{"compound": "PdTe2", "space_group": "Pa-3", "method": "DFT (LDA)", "shear modulus (Hill average) [GPa]": 33.14, "Young's modulus (Hill average) [GPa]": 89.64, "elastic constant C11 [GPa]": 146.0, "elastic constant C12 [GPa]": 78.71, "elastic constant C44 [GPa]": 32.82, "Poisson's ratio (Hill average)": 0.352}
{"compound": "CoAgAl2", "space_group": "P4/mmm", "method": "SevenNet-l3i5 (machine-learned potential)", "shear modulus (Hill average) [GPa]": 33.46, "Young's modulus (Hill average) [GPa]": 92.39, "elastic constant C11 [GPa]": 205.9, "elastic constant C12 [GPa]": 122.5, "elastic constant C13 [GPa]": 102.7, "elastic constant C33 [GPa]": 135.4}
{"compound": "cubic BaZrO3", "space_group": "Pm-3m", "system": "using the SrZrO3 cell parameters", "method": "DFT-PBEsol", "shear modulus (Hill average) [GPa]": 108.5, "Young's modulus (Hill average) [GPa]": 274.3, "elastic constant C11 [GPa]": 382.4, "elastic constant C12 [GPa]": 99.24, "elastic constant C44 [GPa]": 90.72, "lab value": "unstrained BaZrO3 (Pm-3m): shear modulus = 97.2 GPa (polycrystal, 96% dense, 298 K), Young's modulus = 243 GPa"}
{"compound": "SnGe7", "space_group": "P3m1", "method": "GFN1-xTB (tight binding)", "shear modulus (Hill average) [GPa]": 25.44, "Young's modulus (Hill average) [GPa]": 67.75, "elastic constant C11 [GPa]": 98.81, "elastic constant C12 [GPa]": 53.25, "elastic constant C13 [GPa]": 44.67, "elastic constant C33 [GPa]": 120.9}
{"compound": "MoCo2Al", "space_group": "P4/mmm", "system": "using the TiCo2Al cell parameters", "method": "DFT-PBEsol", "remark": "doubtful", "shear modulus (Hill average) [GPa]": 69.10, "Young's modulus (Hill average) [GPa]": 189.4, "elastic constant C33 [GPa]": 234.0, "Poisson's ratio (Hill average)": 0.371, "longitudinal speed of sound in a polycrystal [km/s]": 6.340, "transverse speed of sound in a polycrystal [km/s]": 2.875}
{"compound": "rocksalt VN", "system": "using the TiN cell parameters", "method": "PET-OMat-S (machine-learned potential)", "shear modulus (Hill average) [GPa]": 143.5, "Young's modulus (Hill average) [GPa]": 347.1, "elastic constant C11 [GPa]": 371.5, "elastic constant C12 [GPa]": 112.8, "elastic constant C44 [GPa]": 153.8, "Poisson's ratio (Hill average)": 0.209, "lab value": "VN (Fm-3m): C11 = 533 GPa (film, line-focus acoustic microscopy), C12 = 135 GPa (film, line-focus acoustic microscopy), C44 = 133 GPa (film, line-focus acoustic microscopy), Poisson's ratio = 0.256 (film, VRH average of measured elastic constants); unstrained VN (NaCl type, Fm-3m): shear modulus = 142 GPa; unstrained VN (cubic, Fm-3m): Young's modulus = 380 GPa (298 K)"}
{"compound": "TaNbN2", "space_group": "Imm2", "method": "DFT (LDA)", "shear modulus (Hill average) [GPa]": 268.4, "Young's modulus (Hill average) [GPa]": 647.3, "Poisson's ratio (Hill average)": 0.206, "longitudinal speed of sound in a polycrystal [km/s]": 7.794, "transverse speed of sound in a polycrystal [km/s]": 4.744}
{"compound": "rocksalt AlN", "method": "MACE-MPA-0 (machine-learned potential)", "shear modulus (Hill average) [GPa]": 222.4, "Young's modulus (Hill average) [GPa]": 514.0, "elastic constant C11 [GPa]": 445.2, "elastic constant C12 [GPa]": 150.5, "elastic constant C44 [GPa]": 293.1, "Poisson's ratio (Hill average)": 0.156, "lab value": "AlN (P63mc): shear modulus = 131 GPa (ceramic, average over several tests, plate impact tests), Poisson's ratio = 0.25 (ceramic, 298 K); AlN (hexagonal, P63mc): Young's modulus = 350 GPa (ceramic, approximate)"}
{"compound": "InGa2AlO6", "space_group": "R3", "method": "SevenNet-0 (machine-learned potential)", "shear modulus (Hill average) [GPa]": 75.95, "Young's modulus (Hill average) [GPa]": 200.4, "elastic constant C11 [GPa]": 324.5, "elastic constant C12 [GPa]": 156.6, "elastic constant C13 [GPa]": 110.1, "elastic constant C33 [GPa]": 275.3}
{"compound": "CoNiGeSi", "space_group": "P21/m", "method": "PET-OMat-S (machine-learned potential)", "shear modulus (Hill average) [GPa]": 64.07, "Young's modulus (Hill average) [GPa]": 169.0}
{"compound": "rutile PbO2", "method": "r2SCAN+D3(BJ)", "shear modulus (Hill average) [GPa]": 47.93, "Young's modulus (Hill average) [GPa]": 129.5, "elastic constant C11 [GPa]": 150.9, "elastic constant C12 [GPa]": 126.9, "elastic constant C13 [GPa]": 129.4, "elastic constant C33 [GPa]": 283.8}
{"compound": "face-centered cubic Ir", "method": "PET-OMAD-S (machine-learned potential)", "shear modulus (Hill average) [GPa]": 260.1, "Young's modulus (Hill average) [GPa]": 637.1, "elastic constant C11 [GPa]": 675.4, "elastic constant C12 [GPa]": 240.9, "elastic constant C44 [GPa]": 293.4, "Poisson's ratio (Hill average)": 0.225, "lab value": "shear modulus = 209.7 GPa, Young's modulus = 530 GPa (fcc, approximate), C11 = 580 GPa (fcc, 298 K), C12 = 242 GPa (fcc, 298 K), C44 = 256 GPa (fcc, 298 K), Poisson's ratio = 0.26"}
{"compound": "Cd3ZnS3Se", "space_group": "Imm2", "method": "Stillinger-Weber (force field)", "shear modulus (Hill average) [GPa]": 38.01, "Young's modulus (Hill average) [GPa]": 95.30, "highest zone-centre vibration of the computed cell [cm⁻¹]": 414.1, "energy relative to the R3m order [meV/atom]": 1.136}
{"compound": "AuIn4", "space_group": "Ccce", "method": "MACE-MPA-0 (machine-learned potential)", "shear modulus (Hill average) [GPa]": 6.91, "Young's modulus (Hill average) [GPa]": 19.66, "Poisson's ratio (Hill average)": 0.423, "longitudinal speed of sound in a polycrystal [km/s]": 2.464, "transverse speed of sound in a polycrystal [km/s]": 0.902, "elastic Debye temperature [K]": 103.4}
{"compound": "MgPbZnS3", "space_group": "P3m1", "method": "PET-MAD-S 1.6 (machine-learned potential)", "shear modulus (Hill average) [GPa]": 14.40, "Young's modulus (Hill average) [GPa]": 40.59, "elastic constant C11 [GPa]": 99.51, "elastic constant C12 [GPa]": 69.17, "elastic constant C13 [GPa]": 49.50, "elastic constant C33 [GPa]": 140.6}
{"compound": "SnSiO4", "space_group": "F-43m", "method": "SevenNet-l3i5 (machine-learned potential)", "shear modulus (Hill average) [GPa]": 21.03, "Young's modulus (Hill average) [GPa]": 58.89, "elastic constant C11 [GPa]": 112.9, "elastic constant C12 [GPa]": 91.05, "elastic constant C44 [GPa]": 32.56, "Poisson's ratio (Hill average)": 0.400}